1. YBaBS4 in C2/m, in the BaBiBS4 lattice: HSE06 hybrid DFT calculated smallest direct gap 2.747 eV
2. Ga3InTe3S in P3m1, at p = 2 GPa: DFT-LDA calculated smallest direct gap 0.383 eV
3. YInSe2 in Amm2: LDA+U (remark: doubtful: the gap is so narrow that the bands may be crossed or inverted) calculated smallest direct gap 0.029 eV
4. CaNa2GeCl6 in R3, -2.25% equibiaxial strain in (0001), other strain components zero: DD-PBE0 calculated smallest direct gap 6.274 eV
5. CaMgS2 (calcium magnesium sulfide) in P4/mmm: DFT-LDA calculated smallest direct gap 2.291 eV
6. Cs2SrSnCl6 (cesium strontium tin chloride) in Fm-3m: DFT (PBEsol) calculated smallest direct gap 3.369 eV
7. Sc2InGaN4 (scandium indium gallium nitride) in P3m1, under uniaxial strain of -0.8% in the [0001] direction: evGW0@r²SCAN calculated smallest direct gap 2.558 eV
8. Rb2AuI (rubidium gold iodide) in R-3m: HSE06 hybrid DFT calculated smallest direct gap 3.552 eV
9. ordered Ge0.4375Si0.5625 in P3m1: HSE12s calculated smallest direct gap 1.183 eV
10. Rb3OI in Pm-3m: HSE06 hybrid DFT calculated smallest direct gap 1.727 eV
11. SnLi2GeBr6 in R3: SCAN+rVV10 calculated smallest direct gap 2.771 eV
12. CuPS3 in P4_2/mnm, at p = 8 GPa: DD-RSH-CAM calculated smallest direct gap 2.505 eV [expt.: CuPS3 (P42/mnm) at ambient pressure: band gap 2.2 eV (298 K, UV-vis diffuse reflectance)]